ZnCe2SrN4 [Cmcm] by r²SCAN -> computed band gap Eg 1.40 eV
Ta5S8 [P63/mmc] by r²SCAN -> computed band gap Eg 0.00 eV
Ac2RuO5 [I4/m] by r²SCAN -> computed band gap Eg 1.25 eV
Pd5RhHf2 [Pbam] by r²SCAN -> computed band gap Eg 0.00 eV
Ir5Rh [P4/mmm] by r²SCAN -> computed band gap Eg 0.00 eV
HfP4S12 [I41/a] by r²SCAN -> computed band gap Eg 2.16 eV
C10H14N2O6 [C2] by HSE -> computed band gap Eg 4.44 eV
PuPdCd2O6 [C2/m] by HSE -> computed band gap Eg 2.02 eV
half-Heusler NiTiGe by HSE -> computed band gap Eg 0.85 eV
TaBO4 (tantalum orthoborate) [I41/amd] by GW (G₀W₀@r2SCAN) -> computed band gap Eg 5.62 eV
Au5Ta [P-62m] by r²SCAN -> computed band gap Eg 0.00 eV
Mg(NO3)2 (magnesium dinitrate) [Pa-3] by GW (G₀W₀@r2SCAN) -> computed band gap Eg 8.35 eV
URb2Te3O12 [R-3m] by HSE -> computed band gap Eg 0.00 eV
AgF2 (argentic fluoride) [Pbcn] by r2SCAN+rVV10 -> computed band gap Eg 0.84 eV; vs experiment: AgF2 (alpha-AgF2, Pbca): band gap = 2.2 eV (ceramic, spectroscopic ellipsometry)
RbGeVTe3 [P21/m] by HSE -> computed band gap Eg 0.44 eV
MnMgO3 ilmenite by HSE -> computed band gap Eg 3.88 eV